First-principles data

perovskite KMgF3 in Pm-3m; revPBE; shear modulus of a randomly oriented polycrystal 38.2 GPa; effective isotropic Young modulus Y 93.9 GPa; polycrystalline Poisson's ratio ν 0.229; single-crystal elastic constant C11 103 GPa; single-crystal elastic constant C12 35.1 GPa; single-crystal elastic constant C13 35.1 GPa; vs observed: shear modulus 48.75 GPa (cubic perovskite, 293 K, Hill average of single-crystal elastic constants, ultrasonic pulse), Poisson's ratio 0.233 (perovskite, single crystal, 293 K, Hill average of single-crystal constants, ultrasonic pulse), C11 138 GPa, C12 43.6 GPa
dimolybdenum nitride in I41/amd, #141; vdW-DF3-opt2; shear modulus of a randomly oriented polycrystal 100 GPa; effective isotropic Young modulus Y 272 GPa; polycrystalline Poisson's ratio ν 0.355; single-crystal elastic constant C11 574 GPa; single-crystal elastic constant C12 151 GPa; single-crystal elastic constant C13 242 GPa; vs observed: Mo2N (fcc, Fm-3m): Young's modulus 401 GPa (film, nanoindentation)
cubic trivanadium silicide; r²SCAN; shear modulus of a randomly oriented polycrystal 86.4 GPa; effective isotropic Young modulus Y 227 GPa; polycrystalline Poisson's ratio ν 0.316; single-crystal elastic constant C11 336 GPa; single-crystal elastic constant C12 141 GPa; single-crystal elastic constant C13 141 GPa; vs observed: Young's modulus 213 GPa (ultrasonic), Poisson's ratio 0.298, C11 233.6 GPa (single crystal, 77 K, ultrasonic), C12 151 GPa (A15, single crystal, 77 K)
hP12-tungsten diboride in P63/mmc, #194; optB88-vdW; shear modulus of a randomly oriented polycrystal 211 GPa; effective isotropic Young modulus Y 518 GPa; polycrystalline Poisson's ratio ν 0.227; single-crystal elastic constant C11 580 GPa; single-crystal elastic constant C12 146 GPa; single-crystal elastic constant C13 191 GPa
alpha-niobium dioxide; r²SCAN; shear modulus of a randomly oriented polycrystal 91.4 GPa; effective isotropic Young modulus Y 243 GPa; single-crystal elastic constant C44 91.8 GPa; single-crystal elastic constant C66 56.4 GPa; vs observed: shear modulus 97.7 GPa (tetragonal, 298 K, Hill average from single-crystal constants, ultrasonic pulse), C44 94 GPa (low-temperature phase (distorted rutile), at low temperature), C66 57 GPa (low-temperature phase (distorted rutile), single crystal, low temperature)
B2 TiCo in Pm-3m; vdW-DF2; shear modulus of a randomly oriented polycrystal 58.2 GPa; effective isotropic Young modulus Y 154 GPa; polycrystalline Poisson's ratio ν 0.328; single-crystal elastic constant C11 227 GPa; single-crystal elastic constant C12 111 GPa; single-crystal elastic constant C13 111 GPa; vs observed: shear modulus 54 GPa, Young's modulus 143 GPa, C11 203 GPa (rectangular parallelepiped resonance), C12 129 GPa (rectangular parallelepiped resonance)
CuInTe2 in I-42d; BEEF-vdW; shear modulus of a randomly oriented polycrystal 17.7 GPa; effective isotropic Young modulus Y 46.0 GPa; polycrystalline Poisson's ratio ν 0.301; single-crystal elastic constant C11 53.2 GPa; single-crystal elastic constant C12 31.6 GPa; single-crystal elastic constant C13 30.9 GPa; vs observed: Young's modulus 64 GPa (chalcopyrite, ultrasound), Poisson's ratio 0.313
Mg2Pb in Fm-3m; HSE06; shear modulus of a randomly oriented polycrystal 31.5 GPa; effective isotropic Young modulus Y 75.4 GPa; polycrystalline Poisson's ratio ν 0.198; single-crystal elastic constant C11 77.7 GPa; single-crystal elastic constant C12 23.5 GPa; single-crystal elastic constant C13 23.5 GPa; vs observed: shear modulus 28.4 GPa (Voigt average from measured stiffnesses), Young's modulus 68.2 GPa, Poisson's ratio 0.21, C11 71.7 GPa, C12 22.1 GPa
manganese aluminate spinel; r2SCAN+D4; shear modulus of a randomly oriented polycrystal 82.8 GPa; effective isotropic Young modulus Y 219 GPa; polycrystalline Poisson's ratio ν 0.321; single-crystal elastic constant C11 281 GPa; single-crystal elastic constant C12 165 GPa; single-crystal elastic constant C13 165 GPa; vs observed: shear modulus 88.7 GPa (single crystal, Brillouin scattering), C11 271.3 GPa (single crystal, Brillouin scattering), C12 164.8 GPa (single crystal, Brillouin scattering)
molybdenum; vdW-DF2; shear modulus of a randomly oriented polycrystal 104 GPa; effective isotropic Young modulus Y 269 GPa; polycrystalline Poisson's ratio ν 0.301; single-crystal elastic constant C11 400 GPa; single-crystal elastic constant C12 139 GPa; single-crystal elastic constant C13 139 GPa; vs observed: shear modulus 120 GPa (bcc), Young's modulus 324 GPa (wire), Poisson's ratio 0.3, C11 450.02 GPa (bcc), C12 176 GPa (single crystal, 293 K, ultrasonic)
dimorphite (tetraarsenic trisulfide); HSE06+D3; shear modulus of a randomly oriented polycrystal 8.35 GPa; effective isotropic Young modulus Y 20.7 GPa; polycrystalline Poisson's ratio ν 0.242; single-crystal elastic constant C11 24.1 GPa; single-crystal elastic constant C12 9.2 GPa; single-crystal elastic constant C13 8.4 GPa
orthorhombic dinickel silicide; rev-vdW-DF2; shear modulus of a randomly oriented polycrystal 61.0 GPa; effective isotropic Young modulus Y 166 GPa; polycrystalline Poisson's ratio ν 0.359; single-crystal elastic constant C11 219 GPa; single-crystal elastic constant C12 155 GPa; single-crystal elastic constant C13 148 GPa; vs observed: Young's modulus 160.88 GPa
AlB2-type TiB2 in P6/mmm; MS2; shear modulus of a randomly oriented polycrystal 277 GPa; effective isotropic Young modulus Y 616 GPa; polycrystalline Poisson's ratio ν 0.113; single-crystal elastic constant C11 700 GPa; single-crystal elastic constant C12 67.1 GPa; single-crystal elastic constant C13 104 GPa; vs observed: shear modulus 249 GPa (ceramic), Young's modulus 548 GPa (polycrystal, 98.9% dense, micro-indentation at 3 N), Poisson's ratio 0.11 (polycrystal), C11 690 GPa (single crystal), C12 48 GPa (single crystal, dynamic resonance), C13 93 GPa (single crystal, dynamic resonance)
brucite magnesium hydroxide; vdW-DF3-opt2; shear modulus of a randomly oriented polycrystal 41.2 GPa; effective isotropic Young modulus Y 98.7 GPa; polycrystalline Poisson's ratio ν 0.197; single-crystal elastic constant C11 163 GPa; single-crystal elastic constant C12 46.0 GPa; single-crystal elastic constant C13 13.9 GPa; vs observed: shear modulus 35.8 GPa (Brillouin elastic constants), C11 156.7 GPa (brucite, trigonal, single crystal, 300 K, Brillouin scattering), C12 44.4 GPa (brucite (CdI2-type, trigonal), single crystal, 300 K, Brillouin spectroscopy), C13 12 GPa (brucite, trigonal, single crystal, 300 K, Brillouin scattering)
NaCl-type thulium monotelluride, explicit 4f valence electrons; PBE+U; shear modulus of a randomly oriented polycrystal 25.3 GPa; effective isotropic Young modulus Y 61.8 GPa; polycrystalline Poisson's ratio ν 0.219; single-crystal elastic constant C11 89.6 GPa; single-crystal elastic constant C12 10.2 GPa; single-crystal elastic constant C13 10.2 GPa; vs observed: C11 102 GPa, C12 6 GPa
rock-salt lead telluride; revPBE; shear modulus of a randomly oriented polycrystal 22.5 GPa; effective isotropic Young modulus Y 55.7 GPa; polycrystalline Poisson's ratio ν 0.236; single-crystal elastic constant C11 94.0 GPa; single-crystal elastic constant C12 5.8 GPa; single-crystal elastic constant C13 5.8 GPa; vs observed: shear modulus 21.1 GPa (300 K, from measured sound speeds, ultrasonic pulse-echo), Young's modulus 58 GPa, Poisson's ratio 0.27 (cubic, 293 K, polycrystal average from single-crystal data), C11 107.95 GPa (altaite, 298 K), C12 7.7 GPa (single crystal, 298 K, adiabatic)
barium hexaboride in Pm-3m, #221; vdW-DF-cx; shear modulus of a randomly oriented polycrystal 133 GPa; effective isotropic Young modulus Y 307 GPa; polycrystalline Poisson's ratio ν 0.156; single-crystal elastic constant C11 393 GPa; single-crystal elastic constant C12 26.4 GPa; single-crystal elastic constant C13 26.4 GPa; vs observed: Young's modulus 385.4 GPa (293 K)
c-boron phosphide; RPBE; shear modulus of a randomly oriented polycrystal 158 GPa; effective isotropic Young modulus Y 355 GPa; polycrystalline Poisson's ratio ν 0.119; single-crystal elastic constant C11 330 GPa; single-crystal elastic constant C12 67.9 GPa; single-crystal elastic constant C13 67.9 GPa; vs observed: shear modulus 136 GPa, Young's modulus 324 GPa, Poisson's ratio 0.19, C11 315 GPa (293 K), C12 100 GPa (293 K)
B1 calcium telluride; revPBE+D3; shear modulus of a randomly oriented polycrystal 27.4 GPa; effective isotropic Young modulus Y 67.4 GPa; polycrystalline Poisson's ratio ν 0.232; single-crystal elastic constant C11 105 GPa; single-crystal elastic constant C12 10.3 GPa; single-crystal elastic constant C13 10.3 GPa
Sr in Fm-3m; revPBE; shear modulus of a randomly oriented polycrystal 5.34 GPa; effective isotropic Young modulus Y 13.7 GPa; polycrystalline Poisson's ratio ν 0.282; single-crystal elastic constant C11 13.7 GPa; single-crystal elastic constant C12 8.9 GPa; single-crystal elastic constant C13 8.9 GPa; vs observed: shear modulus 6.03 GPa, Young's modulus 16 GPa (fcc), Poisson's ratio 0.28 (fcc, polycrystal), C11 14.7 GPa (single crystal, 298 K), C12 12.04 GPa (from measured phonon spectra)
γ-germanium nitride; PBE0; shear modulus of a randomly oriented polycrystal 186 GPa; effective isotropic Young modulus Y 451 GPa; polycrystalline Poisson's ratio ν 0.212; single-crystal elastic constant C11 421 GPa; single-crystal elastic constant C12 180 GPa; single-crystal elastic constant C13 180 GPa; vs observed: shear modulus 188 GPa (laser ultrasonics)
wurtzite-derived beryllium silicon nitride; LAK; shear modulus of a randomly oriented polycrystal 194 GPa; effective isotropic Young modulus Y 455 GPa; polycrystalline Poisson's ratio ν 0.172; single-crystal elastic constant C11 531 GPa; single-crystal elastic constant C12 115 GPa; single-crystal elastic constant C13 71.1 GPa
orthorhombic zinc monoantimonide in Pbca, #61; revPBE+D3; shear modulus of a randomly oriented polycrystal 30.7 GPa; effective isotropic Young modulus Y 78.5 GPa; polycrystalline Poisson's ratio ν 0.279; single-crystal elastic constant C11 98.3 GPa; single-crystal elastic constant C12 36.8 GPa; single-crystal elastic constant C13 37.6 GPa; vs observed: shear modulus 32.16 GPa (single crystal, 300 K, Hill average of ultrasonic elastic constants), Young's modulus 80.6 GPa (single crystal, 300 K, Hill average of ultrasonic elastic constants), Poisson's ratio 0.253 (single crystal, 300 K, Hill average of ultrasonic elastic constants)
alpha-silver gallium oxide; MS2; shear modulus of a randomly oriented polycrystal 49.3 GPa; effective isotropic Young modulus Y 134 GPa; polycrystalline Poisson's ratio ν 0.357; single-crystal elastic constant C11 250 GPa; single-crystal elastic constant C12 88.7 GPa; single-crystal elastic constant C13 81.3 GPa